Simulation summary

| compound | symmetry | system | method | remark | electron effective mass [m0] | experimental value |
|---|---|---|---|---|---|---|
| Na2O3Si | #36 | -1% biaxial strain in the (010) plane | WC | - | 0.47 | - |
| InO3Sc | #155 | - | DFT-LDA | - | 0.34 | - |
| As6Ga8PSb | #25 | - | DFT (PBEsol) | - | 0.03 | - |
| TiO2-II | Pbcn | +1% uniaxial strain along [010] | GFN1-xTB (tight binding) | doubtful | 4.62 | unstrained TiO2 (anatase, I41/amd): electron mass 1 m_e (smallest effective mass, slightly oxygen-deficient) |
| S4Se2Zr3 | #2 | -0.5% biaxial strain in the (001) plane | DFT (PBEsol) | doubtful | 0.52 | - |
| periclase (MgO) | - | +3% uniaxial strain along [111], other dimensions held | rSCAN | - | 0.34 | - |
| MgS4Te2Zn5 | #156 | +4.5% biaxial strain in the (0001) plane, other dimensions held | DFT (PBEsol) | doubtful: the gap is so narrow that the bands may be inverted | 0.12 | - |
| I2O5 | #14 | - | DFT (PBEsol) | - | 0.77 | - |
| AlGaIn2O6 | #146 | +0.5% biaxial strain in the (11-20) plane | DFT (PBEsol) | - | 0.22 | - |
| ordered Sc0.75In0.25N | #221 | -2.4% biaxial strain in the (001) plane | mBJ | - | 0.45 | - |
| vacancy-ordered double perovskite Cl6Cs2Te | #225 | -0.5% uniaxial strain along [110] | GLLB-SC | doubtful | 0.74 | - |
| AlAs2FeO6 | #160 | - | DFT (PBE) | - | 2.92 | - |
| AgHf2IrSn2 | #160 | +0.8% uniaxial strain along [1-100] | SCAN | doubtful | 0.45 | - |
| orthorhombic SeSn | #62 | +1.2% biaxial strain in the (100) plane | rev-vdW-DF2 | - | 0.17 | - |
| Al2As2CsLa | #6 | - | DFT (PBE) | - | 0.59 | - |
| O5SnW | #6 | - | DFT (PBE) | - | 0.43 | - |
| Al2LaLuO6 | #155 | - | DFT (PBEsol) | - | 1.57 | - |
| Cd6SeS2Te3 | P31m | - | r2SCAN meta-GGA | - | 0.11 | - |
| HgTe3Zn2 | #44 | - | DFT (PBE) | doubtful: the gap is so narrow that the bands may be inverted | 0.03 | - |
| B1 MgS | - | - | r2SCAN meta-GGA | doubtful: the result may have an error that comes from the set-up or the analysis | 0.36 | - |
| MgTiO3 | Pm-3m | - | DFT (PBEsol) | - | 0.31 | - |
| Sn2GeSiO8 | Pm | +1.5% biaxial strain in the (001) plane | DFT-LDA | - | 0.22 | - |
| Sn3GeSi2N8 | Pm | +1.5% biaxial strain in the (100) plane | revPBE+D3(BJ) | - | 0.23 | - |
| Mo3S7SeW | #156 | +2% biaxial strain in the (0001) plane, other dimensions held | r²SCAN+rVV10 | doubtful: the gap is so narrow that the bands may be inverted | 0.58 | - |
| Cd5PbS2Se4 | #8 | - | DFT (PBEsol) | - | 0.20 | - |
| VOCl | P2/c | - | SCAN | doubtful: the gap is so narrow that the bands may be inverted | 1.17 | - |
| Ge3Si3N8 | Pm | +1.5% uniaxial strain along [100] | DFT (PBE) | - | 0.37 | - |
| GaN8ScY6 | #166 | - | DFT (PBEsol) | doubtful: the gap is so narrow that the bands may be inverted | 0.22 | - |
| Ag5PS4Cl2 | Amm2 | - | LAK | - | 0.27 | - |
| 2H-SZn | - | -3.6% uniaxial strain along [11-20], other dimensions held | DFT (PBE) | - | 0.19 | unstrained SZn (P63mc): electron mass 0.28 m_e (experimental value quoted from Madelung's 1992 compilation) |
| NaPPdSe4 | #140 | -0.5% biaxial strain in the (100) plane | DFT (PBEsol) | - | 0.39 | - |
| In2Al2P3Sb | Amm2 | Ima2 order | rev-vdW-DF2 | - | 0.09 | - |